DFT results

Within GW (G0W0@PBE), ordered Ga0.5Al0.5As0.5Sb0.5 [R3m] (under +4.5% shear between [1-100] and [11-20]) (remark: doubtful: the step to a band edge, which was taken from another method's bands, may not hold here) is found to have a calculated direct band gap of 0.934 eV. Within DFT-HSE06, ordered Sn0.5Si0.5O2 [C2] (P = 4 GPa) is found to have a calculated direct band gap of 4.689 eV. Within HSE06@PBE, Ta2O5 [Pbam] (+3.38% shear strain between [010] and [100]) is found to have a calculated direct band gap of 4.800 eV. In experiments on unstrained Ta2O5 (Amm2), the band gap is 4.0 eV (powder, diffuse reflectance). Within HSE06@PBE, CuAu-ordered Ga0.5Al0.5N [P-4m2] is found to have a calculated direct band gap of 3.945 eV. ScCdS2Cl [P2/m] was studied in WC, where its calculated direct band gap equals 1.050 eV. Within HSE06@PBE, HfSSe [P3m1] (uniaxial strain ε = -1.5% along [0001]) is found to have a calculated direct band gap of 2.538 eV. normal spinel In2MgO4 was studied in B3LYP, where its calculated direct band gap equals 3.934 eV. ordered Zr0.5Ti0.5O2 [P21212] ((010) biaxial strain, ε = -1.5%) was studied in DFT (LDA), where its calculated direct band gap equals 2.613 eV. Measurements on unstrained Zr0.5Ti0.5O2 (alloy, Pbcn) find a band gap of 3.65 eV (diffuse reflectance at room temperature).